First-principles data

PbSn$_{4}$Se$_{5}$ (I4/mmm), +1.6% (001) biaxial strain, out-of-plane dimension fixed by PBEsol => mean NN distance 2.970 Å, minimum first-shell coordination distance d$_{min}$ of Sn 2.949 Å, largest Sn–ligand distance in the first coordination shell 3.036 Å
Hf2SnO6 (P-3m1), at 5 GPa by PET-MAD-S 1.6+D3(BJ) (machine-learned potential) => volume per atom 10.5 Å^3/atom
hexagonal BaVSe$_{3}$ (P6$_{3}$/mmc), -1.5% equibiaxial strain in (0001) by MACE-MPA-0 (machine-learned potential) => elastic strain energy 2.856 meV atom⁻¹, mean biaxial stress (tension positive) -1.260 GPa
orthorhombic silicon disulfide (Ibam) by PBE+D3(BJ) (remark: without LO-TO splitting) => highest phonon wavenumber at q = 0 (without LO–TO splitting) 612 cm^-1; vs observed: highest zone-centre phonon 630 cm⁻¹ (bulk chain structure of edge-sharing tetrahedra, Raman)
quartz-type gallium phosphate, under uniaxial strain of -1.5% in the [11-20] direction by PBE (remark: doubtful) => directional harmonic mean hole mass ⟨1/m$_{h}$*⟩⁻¹ 7.274 m_0
W$_{3}$Re (P4/mmm) by r²SCAN => theoretical density 19.55 g/cm3, mean NN distance 2.730 Å, a 4.460 Å, c 3.150 Å, mean distance between the tungsten site and the 8 closest atoms 2.730 Å
Ba$_{2}$PbGeF$_{12}$ (C2/m), under uniaxial strain of -4.5% in the [010] direction by PBEsol => elastic strain energy 5.629 meV atom⁻¹, uniaxial stress σ (positive in tension) -2.282 GPa
CaMgNF (I-4m2) by PBE => directional harmonic mean hole mass ⟨1/m$_{h}$*⟩⁻¹ 0.966 m_0
ordered K$_{0.5}$Na$_{0.5}$Cl (P-3m1), +0.75% equibiaxial strain in (0001) by PBE => static dielectric constant ε$_{0}$ 6.5
CuGaTe2 (R-3m) by optB88-vdW => density of states within about 0.2 eV of the Fermi energy 0.638 states/eV per atom, Fermi velocity averaged over the Fermi surface 6.561 10⁵ m/s
indium antimonide (InSb) by PBE (remark: doubtful) => Hill-averaged shear modulus G$_{H}$ 18.18 GPa, Young's modulus (Voigt–Reuss–Hill average) 46.80 GPa, elastic constant C$_{11}$ 53.05 GPa, elastic constant C$_{12}$ 28.41 GPa, elastic constant C$_{44}$ 23.60 GPa, Voigt-Reuss-Hill Poisson ratio ν$_{VRH}$ 0.287; vs observed: shear modulus 22.1 GPa (isotropic average of measured elastic constants), Young's modulus 61.9 GPa (zincblende, isotropic polycrystal average), C11 67.2 GPa (ZnS type, single crystal, adiabatic), C12 36.5 GPa (single crystal, 298 K, adiabatic), C44 30.2 GPa (cubic, single crystal, 298 K), Poisson's ratio 0.27 (sphalerite)
ordered In$_{0.4}$Ga$_{0.6}$P$_{0.8}$As$_{0.2}$ (Imm2) by PET-OMat-S+D3(BJ) (machine-learned potential) => enthalpy of formation -0.28 eV/atom